Simulation summary

[Boltzmann equation in PET-MAD, on a structure that the potential relaxed and DFT didn't] BS (space group I4/m), temperature: 300: wave-like tunneling fraction of κL at 300 K from the Boltzmann transport equation with a machine learning potential = 0.0 %, four-phonon scattering fraction for heat-carrying phonons at 300 K (BTE, MLIP) = 2 %, MLIP-BTE mean free path Λ50 at 50% thermal conductivity accumulation at 300 K = 159.3 nm
[GGA-PBEsol] Pd2Ga (space group Pnma, #62): direction-averaged CLTE (PBEsol, full QHA, T = 300 K) = 13.2 ppm/°C, degree of compensation of positive thermal expansion by NTE modes at T = 300 K, calculated with PBEsol = 0.0 %
[r²SCAN] Li2CaRh (space group Fm-3m, #225): photon-energy span of the optically clear window above the lowest-lying plasmon mode = 0.00 eV, width of the energy window where the principal components of Re ε differ in sign = 0.00 eV, C*ab = 11, lightness L* = 84, a* (+ red, − green) = -4, CIELAB yellow-blue coordinate b* = -10
[HSE] KBi2NbO6 (space group P-3, #147): enthalpy of formation = -1.7 eV atom⁻¹
[HSE06+D3] MoTeS (space group P63mc, #186): magnetic moment = 0.0 Bohr magnetons per atom
[HSE] zinc-blende LiF (space group F-43m): calculated Eg = 10.2 eV; vs experiment: LiF (Fm-3m): band gap 14.2 eV (bulk)
[r²SCAN] GaSnO(BO3) (space group Pnma, #62): enthalpy of formation = -2.1 eV atom⁻¹
[r2SCAN+rVV10] BiSbSe2S (space group P3m1, #156): mass density = 6.27 g/cm3, ΔE vs. competing phases = 50 meV per atom, atomization energy per atom = 3.09 eV atom⁻¹
[r2SCAN, for the best-conducting or the mean polarisation] LiMg2Sb (space group Fm-3m, #225): energy ħω_pl of the lowest plasma resonance (highest-conductivity or mean polarisation) = 2.85 eV
[r2SCAN+rVV10] calcite-type InBO3 (space group R-3c, #167): mass density = 5.54 g/cm3, ΔE vs. competing phases = -93 meV per atom, atomization energy per atom = 5.84 eV atom⁻¹
[r2SCAN, of the electrons alone, at long wavelengths] SrHf(PO4)2 (space group C2/m, #12): refractive index (RI) = 1.683, optical anisotropy Δn = 0.023
[r²SCAN] Rb2MgSnO4 (space group P2/m, #10): mean atomic volume = 14 Å³ per atom
[r2SCAN+rVV10] P2SeS2 (space group C2, #5): magnetic moment = 0.0 Bohr magnetons per atom
[r²SCAN] La4PdTl12 (space group Im-3m, #229): mass density = 10.97 g/cm3, ΔE vs. competing phases = 21 meV per atom, atomization energy per atom = 3.05 eV atom⁻¹, DOS(EF) = 0.38 per eV per atom
[a calculation of effective masses (r2SCAN on HSE06+D3's structure, without spin-orbit coupling)] chalcopyrite CuGaS2 (space group I-42d): mh* along the lightest direction = 0.71 mₑ, hole effective mass in the heaviest direction = 1.04 mₑ, energy separation to the next band at the valence band maximum = 0.14 eV, closest approach in energy of the next band to the lowest conduction band in the vicinity of the CBM = 0.83 eV, smallest separation ΔE_min to the next band for near-edge hole states = 0.07 eV, energy separation between the CBM and the opposite-spin conduction band edge = 0.00 eV; vs experiment: hole mass 0.69 m_e (chalcopyrite)
[r²SCAN] CuZnP (space group F-43m, #216): enthalpy of formation = -0.1 eV atom⁻¹
[r²SCAN] YBeAl2B (space group I4mm, #107): magnetic moment = 0.0 Bohr magnetons per atom
[r2SCAN+rVV10] NaAu5Cd4 (space group P4/mmm): magnetic moment = 0.0 Bohr magnetons per atom
[r²SCAN] Ca2PtH4 (space group I4/mmm, #139): mass density = 5.48 g/cm3, ΔE vs. competing phases = 0 meV per atom
[r2SCAN+rVV10] Lu5Ir2 (space group C2/c, #15): mean atomic volume = 24 Å³ per atom; vs experiment: volume 23.72 Å³/atom (diffraction)
[r2SCAN+U+rVV10] MnBr2 (space group I-42d): smallest separation ΔE_min to the next band for near-edge hole states = 0.00 eV, mh* along the lightest direction = 3.91 mₑ, hole effective mass in the heaviest direction = 3.98 mₑ, energy separation to the next band at the valence band maximum = 0.09 eV
[r2SCAN+rVV10] Gd2SbO4Br (space group P4/mmm, #123): mean atomic volume = 18 Å³ per atom
[r2SCAN, of the electrons alone, at long wavelengths] K3SbS4 (space group I-43m, #217): refractive index (RI) = 1.920, optical anisotropy Δn = 0.000
[r2SCAN, of the electrons alone] Cs2SnGeBr6 (space group R3m): optical anisotropy Δn = 0.021, refractive index (RI) = 2.490